First-principles data

formula  symmetry  system  method  result  measured
SnGe7  R3m  Sb substituting for Ge (site 6 of 7), 1 in 28  r2SCAN  unit cell dimension a 4.132 Å; lattice constant c 40.46 Å; ⟨d_NN⟩ (dopant site, 4-fold coordination) 2.668 Å; relative change in volume per atom 2.353 %  -
C15 CaNi2  Fd-3m  substitutional Mn on the Ni site, 25% Mn  PBEsol  unit cell dimension a 7.217 Å; ⟨d_NN⟩ (dopant site, 6-fold coordination) 2.499 Å; relative change in volume per atom 5.945 %  -
BiSb3Te6  -  nanosheet  PBEsol  unit cell dimension a 4.248 Å; unit-cell edge length b 7.380 Å; geometric thickness (center to center of the outermost atoms) 7.399 Å  -
GeSb2SeTe3  -  nanosheet  PBEsol  unit cell dimension a 4.136 Å; geometric thickness (center to center of the outermost atoms) 10.65 Å  -
beryllium chloride (BeCl2)  C2/c  substitutional Br on the Cl site, 1 in 20  r2SCAN+D3(BJ)  unit cell dimension a 7.355 Å; ⟨d_NN⟩ (dopant site, 2-fold coordination) 2.185 Å; relative change in volume per atom 1.384 %  -
selenium (Se)  Pm-3m  -  PBEsol  unit cell dimension a 2.787 Å; ρ_calc 6.058 g/cm3; mean nearest-neighbor separation 2.787 Å; average nearest-neighbor distance around Se (CN = 6) 2.787 Å  Se (grey, P3121): density 4810 kg/m³
NbSSe  -  nanosheet  PBEsol  unit cell dimension a 3.362 Å; geometric thickness (center to center of the outermost atoms) 3.225 Å  -
Zn2SeS  P-4m2  I substituting for S, 1 in 8  r2SCAN  unit cell dimension a 3.971 Å; lattice constant c 5.597 Å; ⟨d_NN⟩ (dopant site, 4-fold coordination) 2.810 Å; relative change in volume per atom 4.596 %  -
In2GaP3  Imm2  -  r2SCAN  unit cell dimension a 4.057 Å; unit-cell edge length b 12.19 Å; lattice constant c 5.767 Å; ρ_calc 4.566 g/cm3; mean nearest-neighbor separation 2.428 Å; minimum distance between any two atoms 2.361 Å  -
EuTe  I4/mmm  Yb substituting for Eu, under -2% of biaxial strain in the (001) plane, 25% Yb  PBE  unit cell dimension a 4.517 Å; lattice constant c 6.493 Å; ⟨d_NN⟩ (dopant site, 6-fold coordination) 3.196 Å; relative change in volume per atom -0.638 %  -
ferroelectric LiTaO3  R3c  Nb substituting for Ta, 1 in 8  PBE  unit cell dimension a 5.192 Å; lattice constant c 13.93 Å; ⟨d_NN⟩ (dopant site, 6-fold coordination) 2.011 Å; relative change in volume per atom 0.019 %  -
Ga2AlN3 (gallium aluminum nitride)  P6_3mc  -  PBE  unit cell dimension a 3.188 Å; lattice constant c 15.53 Å  -
intermetallic Zr2Au  I4/mmm  -  PBE  unit cell dimension a 3.305 Å; lattice constant c 11.70 Å  a = 3.272, c = 11.5 Å (diffraction)
intermetallic Fe5Co2PtNi2  P4mm  substitutional Au on the Fe site (next to 4 Co, 4 Fe and 4 Ni), 10% Au  PBEsol  unit cell dimension a 2.629 Å; lattice constant c 16.96 Å; ⟨d_NN⟩ (dopant site, 12-fold coordination) 2.601 Å; relative change in volume per atom 2.369 %  -
zinc blende cadmium telluride  F-43m  -  PBE  unit cell dimension a 6.594 Å  a = 6.48 Å (β, cubic)
Y2TaNbO8 (yttrium tantalum niobium oxide)  P2  -  PBE  unit cell dimension a 5.143 Å; unit-cell edge length b 5.508 Å; lattice constant c 5.336 Å; ρ_calc 6.407 g/cm3; mean nearest-neighbor separation 1.985 Å; lattice angle β of the conventional cell 96.30 degrees  -
B2 ZrRu  -  -  PBE  unit cell dimension a 3.270 Å  a = 3.253 Å (diffraction)
ZrSSe  Imma  substitutional P on the Se site, 1 in 8  r2SCAN  unit cell dimension a 7.384 Å; unit-cell edge length b 7.630 Å; lattice constant c 10.64 Å; ⟨d_NN⟩ (dopant site, 3-fold coordination) 2.581 Å; relative change in volume per atom -1.027 %  -
Zr3S4Se2  C2/m  -  PBE+D3(BJ)  unit cell dimension a 19.04 Å; unit-cell edge length b 3.671 Å; lattice constant c 5.854 Å; ρ_calc 4.544 g/cm3; mean nearest-neighbor separation 2.576 Å; lattice angle β of the conventional cell 90.19 degrees  -
gamma-lithium aluminum oxide  -  -  PBEsol  unit cell dimension a 5.173 Å; lattice constant c 6.265 Å  a = 5.171, c = 6.284 Å (γ)
In5AsSb4  I-4m2  -  PBE  unit cell dimension a 4.650 Å; lattice constant c 32.48 Å; ρ_calc 5.373 g/cm3; mean nearest-neighbor separation 2.825 Å; minimum distance between any two atoms 2.742 Å  -
LaAgZnAs2 (lanthanum silver zinc arsenide)  P3m1  substitutional Au on the Ag site, 1 in 6  PBEsol  unit cell dimension a 4.291 Å; lattice constant c 6.892 Å; ⟨d_NN⟩ (dopant site, 4-fold coordination) 2.613 Å; relative change in volume per atom -0.078 %  -
zinc-blende SiGe  F-43m  In substituting for Si, 1 in 16  PBEsol  unit cell dimension a 5.586 Å; ⟨d_NN⟩ (dopant site, 4-fold coordination) 2.559 Å; relative change in volume per atom 1.604 %  -
c-silicon  -  -  r2SCAN  unit cell dimension a 5.441 Å  a = 5.431 Å (diamond cubic, 300 K)
Al4N3P  P3m1  -  PBEsol  unit cell dimension a 3.266 Å; lattice constant c 10.81 Å; ρ_calc 3.009 g/cm3; mean nearest-neighbor separation 1.948 Å; minimum distance between any two atoms 1.901 Å  -
BeGeAs2  R3m  -  PBEsol  unit cell dimension a 3.823 Å; lattice constant c 18.63 Å  -
SiCO4  C222_1  substitutional Al on the C site, 1 in 4  PBEsol  unit cell dimension a 6.579 Å; unit-cell edge length b 6.522 Å; lattice constant c 6.416 Å; ⟨d_NN⟩ (dopant site, 4-fold coordination) 1.733 Å; relative change in volume per atom 12.48 %  -
WMoO6  P4mm  -  r2SCAN  unit cell dimension a 5.295 Å; lattice constant c 4.014 Å  -
Cd6S5Se  P3m1  As substituting for S (site 5 of 5), 6.67% As  PBEsol  unit cell dimension a 4.161 Å; lattice constant c 20.44 Å; ⟨d_NN⟩ (dopant site, 4-fold coordination) 2.574 Å; relative change in volume per atom 0.665 %  -
MgZnO2 (magnesium zinc oxide)  Cmmm  -  PBEsol  unit cell dimension a 7.741 Å; unit-cell edge length b 7.802 Å; lattice constant c 3.274 Å; ρ_calc 4.088 g/cm3; mean nearest-neighbor separation 1.947 Å; average nearest-neighbor distance around Mg (CN = 4) 1.972 Å  -
CuBi2LaSe5  P3m1  -  PBE+D3(BJ)  unit cell dimension a 4.196 Å; lattice constant c 15.84 Å  -
fcc titanium  -  -  PBE  unit cell dimension a 4.103 Å; ρ_calc 4.602 g/cm3; mean nearest-neighbor separation 2.901 Å; average nearest-neighbor distance around Ti (CN = 12) 2.901 Å  Ti (P63/mmc): density 4.5 g/cm³ (wire); Ti (fcc, Fm-3m): a = 4.116 Å (film, nanostructure, nanocrystalline, ECR plasma sputtered on NaCl, X-ray and electron diffraction)